DFT results

DFT-PBEsol predicts that TiNiSi3 [Cmmm] has a ΔEf of -0.5 eV/atom. hybrid DFT (HSE06) gives wurtzite-stannite copper zinc tin sulfide ((010) plane strained biaxially by +2.4%, remaining dimensions unchanged) a mean nearest-neighbour distance of 2.377 Å, a distance from copper to the closest atom in its first coordination shell of 2.362 Å and a maximum distance from Cu to its first-shell neighbors of 2.383 Å. DFT-PBEsol predicts that ZnCd2Sc [Fm-3m, No. 225] has a compression modulus of 78 GPa. DFT (r2SCAN) predicts that Sr3CaMg4O8 [Pm] has a density ρ of 4.252 g/cc, a mean nearest-neighbour distance of 2.145 Å, a cell length a of 5.662 Å, a unit-cell edge length b of 3.375 Å, a lattice parameter c of 10.79 Å and a conventional unit-cell parameter β of 90.06 degrees. PET-MAD-S 1.6 (machine-learned potential) predicts that Y4ZrN5 [I4/m] has a C44 of 129.3 GPa, a Poisson's ratio from the Hill-averaged bulk and shear moduli of 0.180, a polycrystalline longitudinal sound velocity of 7.450 km s⁻¹, a transverse elastic wave velocity in the polycrystal of 4.653 km s⁻¹ and a Debye characteristic temperature from elastic data of 630.9 K. hybrid DFT (HSE06) gives tetraindium triselenide (In4Se3) [Pnnm, No. 58] ([010], [001] shear strain component = +5.4%) a calculated bandgap of 0.7 eV. In the lab, unstrained In4Se3 (Pnnm) shows a band gap of 0.65 eV. MACE-MPA-0 (machine-learned potential) gives Cd4Ni3 [R-3m, No. 166] a C44 of 22.28 GPa, a Poisson's ratio from the Hill-averaged bulk and shear moduli of 0.387, a polycrystalline longitudinal sound velocity of 3.414 km s⁻¹, a transverse elastic wave velocity in the polycrystal of 1.465 km s⁻¹ and a Debye characteristic temperature from elastic data of 185.0 K. DFT (r2SCAN) predicts that Re5Sc [C2/m, No. 12] has a density of states within about 0.2 eV of the Fermi energy of 0.741 states/eV per atom, an arithmetic mean of the Voigt and Reuss shear moduli of 128.3 GPa, an isotropic Young's modulus in the Voigt–Reuss–Hill (VRH) scheme of 335.7 GPa, a Poisson's ratio from the Hill-averaged bulk and shear moduli of 0.308, a polycrystalline longitudinal sound velocity of 5.122 km s⁻¹ and a transverse elastic wave velocity in the polycrystal of 2.696 km s⁻¹. DFT (r2SCAN) gives Rb2TlAlCl6 [P4/mmm] a density of states within about 0.2 eV of the Fermi energy of 0.071 states/eV per atom. DFT (r2SCAN) predicts that Zr3AgC2 [P63/mmc, No. 194] has a volume of 16 Å^3/atom. r2SCAN-L gives In2YKI6 [R3, No. 146] (remark: doubtful: it includes the strain energy of another functional's geometry) a ΔEf of -1.3 eV/atom. MS1 gives alpha-PbO2-type germanium oxide (remark: doubtful) a hole effective mass (harmonic mean over directions) of 0.876 m_e.